Computed values

## (111)-oriented CuRu$_3$ surface [Pm-3m], t$_{film}$ = 6.5 Å
GGA-PBEsol results
density of states within about 0.2 eV of the Fermi energy: 1.454 states/eV per atom
spin polarization P close to the Fermi level: 5.14 %
largest on-site spin moment: 0.421 μB

## L10 CoPt [P4/mmm]
GGA-PBE results
density of states within about 0.2 eV of the Fermi energy: 1.139 states/eV per atom
Fermi-surface average of v$_F$: 3.794 10⁵ m/s
spin polarization P close to the Fermi level: -64.50 %
largest on-site spin moment: 1.905 μB
experiment: ordered moment 1.7 μB (for Co, on a powder)

## (10-10)-oriented PdAu surface [R-3m], t$_{film}$ = 4.9 Å
GGA-PBEsol results
remark: doubtful
density of states within about 0.2 eV of the Fermi energy: 1.009 states/eV per atom

## SnSTe [P3m1], 2D slab, 3-layer
vdW-DF-cx results
density of states within about 0.2 eV of the Fermi energy: 0.367 states/eV per atom

## Ru3Ni [Pmmm]
GGA-PBE results
density of states within about 0.2 eV of the Fermi energy: 1.202 states/eV per atom
Fermi-surface average of v$_F$: 3.804 10⁵ m/s

## CoNiB2 [Amm2], (010) surface, 5.8 Å film
LDA results
density of states within about 0.2 eV of the Fermi energy: 0.688 states/eV per atom

## TaNbP2 [Imm2], (100) surface, 8.3 Å film
GGA-PBE results
remark: doubtful
density of states within about 0.2 eV of the Fermi energy: 0.504 states/eV per atom

## (11-20)-oriented VSiC$_2$ surface [P3m1], t$_{film}$ = 6.3 Å
r²SCAN results
density of states within about 0.2 eV of the Fermi energy: 0.381 states/eV per atom

## (11-20)-oriented α-CTa$_2$ surface [P-3m1], t$_{film}$ = 6.2 Å
GGA-PBE results
density of states within about 0.2 eV of the Fermi energy: 0.962 states/eV per atom

## Cu, film with its surfaces parallel to the (111) planes, thickness ~10 Å, Ni replacing the outermost Cu atoms
GGA-PBE results
density of states within about 0.2 eV of the Fermi energy: 1.003 states/eV per atom
spin polarization P close to the Fermi level: -56.22 %
largest on-site spin moment: 0.411 μB

## WNb, film with its surfaces parallel to the (100) planes, thickness ~10 Å, Ta replacing the outermost Nb atoms
LDA results
density of states within about 0.2 eV of the Fermi energy: 1.199 states/eV per atom

## Nb$_2$CO [P-6m2]
LDA results
density of states within about 0.2 eV of the Fermi energy: 0.132 states/eV per atom

## AuMg, (110) film, about 9 Å thick, with Cu for the outermost Au
GGA-PBE results
density of states within about 0.2 eV of the Fermi energy: 0.404 states/eV per atom

## NbS$_2$ [P6$_3$/mmc], 2D slab, 3-layer
LDA results
density of states within about 0.2 eV of the Fermi energy: 0.830 states/eV per atom

## (11-20)-oriented PdNiSi$_4$ surface [R-3m], t$_{film}$ = 3.9 Å
GGA-PBEsol results
density of states within about 0.2 eV of the Fermi energy: 0.374 states/eV per atom

## AuCuSn2 [P-6m2], (11-20) surface, 10.6 Å film
r²SCAN results
remark: doubtful
density of states within about 0.2 eV of the Fermi energy: 0.361 states/eV per atom

## (110)-oriented HfTiGe$_2$Si$_2$ surface [F222], t$_{film}$ = 8.6 Å
GGA-PBEsol results
density of states within about 0.2 eV of the Fermi energy: 0.531 states/eV per atom

## CoPtSi$_2$ [Pmc2$_1$]
GGA-PBEsol results
density of states within about 0.2 eV of the Fermi energy: 0.231 states/eV per atom

## MoFeP [Pnma], (001) surface, 13.3 Å film
GGA-PBEsol results
remark: doubtful
density of states within about 0.2 eV of the Fermi energy: 1.015 states/eV per atom

## Sb, film with its surfaces parallel to the (11-20) planes, roughly 9 angstroms thick
PW91 results
remark: doubtful
density of states within about 0.2 eV of the Fermi energy: 0.198 states/eV per atom

## (11-20)-oriented FeCo$_2$ surface [P-6m2], t$_{film}$ = 7.3 Å
GGA-PBEsol results
remark: doubtful: the cells may differ in a second way, such as a distortion that only some of them made, so their differences needn't come from the stated change
density of states within about 0.2 eV of the Fermi energy: 0.921 states/eV per atom
spin polarization P close to the Fermi level: -63.08 %

## TaWS$_2$Se$_2$ [Cm], 2D slab, 2-layer
PBE+D3(BJ) results
density of states within about 0.2 eV of the Fermi energy: 0.523 states/eV per atom

## fluorite-type CoSi$_2$ [Fm-3m]
GGA-PBE results
density of states within about 0.2 eV of the Fermi energy: 0.347 states/eV per atom
Fermi-surface average of v$_F$: 7.361 10⁵ m/s

## (010)-oriented TaWMoP$_3$ surface [Amm2], t$_{film}$ = 8.1 Å
GGA-PBEsol results
density of states within about 0.2 eV of the Fermi energy: 0.728 states/eV per atom